Compound, Symmetry, Case, Theory, Atomic volume [Å³/atom], lab value
tetragonal Pb4CdS3Se2, "I4mm, tetragonal", -, MACE-MPA-0 (machine-learned potential), 27.2, -
rhombohedral CaZrN2, "R-3m, rhombohedral", at p = 4 GPa, M06-SX, 13.1, -
cubic GaAl3N4, "P-43m, cubic", "biaxial ε∥ = +1.5%, (001) plane", DFT-r2SCAN, 10.8, -
SrCaHgP2, Cmc21, -, DFT-r2SCAN, 24.9, -
trigonal CaMg2Sb2, "P-3m1, trigonal", -, SG4, 27.7, volume = 28.51 Å³/atom (diffraction)
tetragonal Zn2GeO4 (zinc orthogermanate), "I-42m, tetragonal", -, PBEsol+D3(BJ), 12.9, Zn2GeO4 (R-3): volume = 13.41 Å³/atom (diffraction)
monoclinic Co2NiSi3P6, "C2, monoclinic", -, DFT-r2SCAN, 16.5, -
rhombohedral AlBAs2, "R3m, rhombohedral", -, PET-MAD-S 1.6+D3(BJ) (machine-learned potential), 18.0, -